At the DFT (LDA) level, SnNbS2Se2 (space group P3m1) shows an electronic density of states near the Fermi level (within about 0.2 eV) of 0.403 states/eV per atom.
At the DFT (PBE) level, CeLaH6 (space group R-3m) (remark: doubtful) shows an electronic density of states near the Fermi level (within about 0.2 eV) of 0.885 states/eV per atom.
According to DFT (PBE), PtMg (space group R-3m) has an electronic density of states near the Fermi level (within about 0.2 eV) of 0.481 states/eV per atom, an average vF of 7.663 10⁵ m/s and a structural energy difference relative to the P213 form of 124.6 meV atom⁻¹.
According to DFT (PBE), Zn6WTi (space group P4/mmm) has an electronic density of states near the Fermi level (within about 0.2 eV) of 0.350 states/eV per atom.
At the DFT (LDA) level, AgCoZr2 (space group Amm2) (-1% biaxial strain in the (010) plane) shows an electronic density of states near the Fermi level (within about 0.2 eV) of 0.897 states/eV per atom and an average vF of 2.210 10⁵ m/s.
According to DFT (r2SCAN), ScTe (space group P63/mmc) has an electronic density of states near the Fermi level (within about 0.2 eV) of 0.568 states/eV per atom.
At the DFT (LDA) level, Ru6Ge2Si (space group P-6) (+1% biaxial strain in the (0001) plane, other dimensions held) shows an electronic density of states near the Fermi level (within about 0.2 eV) of 0.832 states/eV per atom, an E_strain of 4.926 meV atom⁻¹ and a mean in-plane stress (negative in compression) of 5.469 GPa.
At the DFT (LDA) level, CsCl-type CoSi (space group Pm-3m) shows an electronic density of states near the Fermi level (within about 0.2 eV) of 0.987 states/eV per atom, an average vF of 2.601 10⁵ m/s, a DOS spin polarization near EF of -29.61 % and a highest spin moment of any atom of 0.227 Bohr magnetons.
At the DFT (r2SCAN) level, NiPdPtFe (space group Pmmm) (+2% uniaxial strain along [001]) shows an electronic density of states near the Fermi level (within about 0.2 eV) of 0.633 states/eV per atom, an average vF of 3.726 10⁵ m/s, a DOS spin polarization near EF of -60.38 % and a highest spin moment of any atom of 3.457 Bohr magnetons.
According to DFT (PBE), Co3La2 (space group Cmce) (+3% uniaxial strain along [100]) has an electronic density of states near the Fermi level (within about 0.2 eV) of 0.994 states/eV per atom, a DOS spin polarization near EF of -30.52 %, a highest spin moment of any atom of 0.816 Bohr magnetons, an E_strain of 2.356 meV atom⁻¹ and a uniaxial stress (tension positive) of 1.149 GPa. As measured, unstrained Co3La2 (Cmce) has an ordered moment of 0.35 μB (powder, for Co, neutron diffraction).
At the DFT (PBEsol) level, YRu3Si2 (space group P6/mmm) (-0.5% biaxial strain in the (11-20) plane) shows an electronic density of states near the Fermi level (within about 0.2 eV) of 0.901 states/eV per atom, an E_strain of 0.802 meV atom⁻¹ and a mean in-plane stress (negative in compression) of -1.686 GPa.
At the MS2 level, Al6NiCo2 (space group P-3m1) shows an electronic density of states near the Fermi level (within about 0.2 eV) of 0.611 states/eV per atom.
According to DFT (LDA), D022 Al3Nb has an electronic density of states near the Fermi level (within about 0.2 eV) of 0.131 states/eV per atom.
According to rSCAN, Tl2MgC2 (space group P-3m1) has an electronic density of states near the Fermi level (within about 0.2 eV) of 0.263 states/eV per atom.
According to DFT (LDA), In3GaAsBi3 (space group Pmm2) has an electronic density of states near the Fermi level (within about 0.2 eV) of 0.129 states/eV per atom.
According to DFT (r2SCAN), PdCo2 (space group P-6m2) has an electronic density of states near the Fermi level (within about 0.2 eV) of 0.791 states/eV per atom, a DOS spin polarization near EF of -69.32 % and a highest spin moment of any atom of 2.185 Bohr magnetons.
According to DFT (r2SCAN), NbTi (space group R-3m) (at 10 GPa) has an electronic density of states near the Fermi level (within about 0.2 eV) of 1.401 states/eV per atom and an average vF of 4.433 10⁵ m/s.
According to DFT (r2SCAN), Sn2CuAg5 (space group Pmm2) (-3% biaxial strain in the (010) plane) has an electronic density of states near the Fermi level (within about 0.2 eV) of 0.261 states/eV per atom.
At the DFT (PBEsol) level, Bi4SbO4I (space group C2/m) shows an electronic density of states near the Fermi level (within about 0.2 eV) of 0.083 states/eV per atom.
At the DFT (PBE) level, MnBO3 (space group R-3c) shows an electronic density of states near the Fermi level (within about 0.2 eV) of 0.256 states/eV per atom, a DOS spin polarization near EF of 100 % and a highest spin moment of any atom of 3.775 Bohr magnetons.
According to DFT (r2SCAN), Ta4BC (space group I422) has an electronic density of states near the Fermi level (within about 0.2 eV) of 0.443 states/eV per atom.
According to r2SCAN+rVV10, SnInAu2Sb2 (space group R3m) has an electronic density of states near the Fermi level (within about 0.2 eV) of 0.415 states/eV per atom.
According to DFT (PBEsol), Y2TiAlO6 (space group P4/mmm) has an electronic density of states near the Fermi level (within about 0.2 eV) of 0.360 states/eV per atom, a DOS spin polarization near EF of 32.37 % and a highest spin moment of any atom of 0.326 Bohr magnetons.
At the r2SCAN+rVV10 level, PbCdTe2 (space group Cm) (remark: doubtful) shows an electronic density of states near the Fermi level (within about 0.2 eV) of 0.129 states/eV per atom.
At the DFT (PBE) level, MnFePd6 (space group Fm-3m) shows an electronic density of states near the Fermi level (within about 0.2 eV) of 0.814 states/eV per atom, a DOS spin polarization near EF of -22.63 %, a Voigt–Reuss–Hill shear modulus of 61.94 GPa, an isotropic Young's modulus in the Voigt–Reuss–Hill (VRH) scheme of 164.8 GPa, a single-crystal elastic constant C11 of 208.6 GPa and a single-crystal elastic constant C12 of 137.8 GPa.
At the DFT (r2SCAN) level, Al3Ni2Pt (space group Fmm2) (-2.4% uniaxial strain along [100]) shows an electronic density of states near the Fermi level (within about 0.2 eV) of 0.389 states/eV per atom, an E_strain of 5.960 meV atom⁻¹ and a uniaxial stress (tension positive) of -5.895 GPa.
According to DFT (PBE), BiCuCa2O4 (space group P4/mmm) has an electronic density of states near the Fermi level (within about 0.2 eV) of 0.203 states/eV per atom.
At the DFT (PBEsol) level, ZnNiPdCu (space group F-43m) (remark: doubtful) shows an electronic density of states near the Fermi level (within about 0.2 eV) of 0.249 states/eV per atom.
At the RPBE level, CoIrRuW (space group Pmmm) (on the lattice of NbRuIrCo) shows an electronic density of states near the Fermi level (within about 0.2 eV) of 0.616 states/eV per atom, an average vF of 4.152 10⁵ m/s and a highest spin moment of any atom of 0.000 Bohr magnetons.
According to DFT (PBE), Ni3PtSiGe3 (space group Pm) has an electronic density of states near the Fermi level (within about 0.2 eV) of 0.310 states/eV per atom.
At the PBE+D3(BJ) level, VPtSe4 (space group C2/m) (+2.4% biaxial strain in the (100) plane, other dimensions held) shows an electronic density of states near the Fermi level (within about 0.2 eV) of 0.436 states/eV per atom, a DOS spin polarization near EF of 64.36 %, a highest spin moment of any atom of 1.359 Bohr magnetons, an E_strain of 11.03 meV atom⁻¹ and a mean in-plane stress (negative in compression) of 3.537 GPa.
At the DFT (PBEsol) level, PbGe4 (space group I-4m2) (+2.4% biaxial strain in the (001) plane) (remark: doubtful) shows an electronic density of states near the Fermi level (within about 0.2 eV) of 0.136 states/eV per atom.